grossular (Ca3Al2Si3O12) was studied in r2SCAN+D3, where its electronic part of the relative permittivity (εel) equals 3.05.
Within r2SCAN0, NaYbS2 (space group R-3m) is found to have a volume per atom of 21.8 Å³/atom. In experiments on it, the volume is 22.07 Å³/atom (diffraction).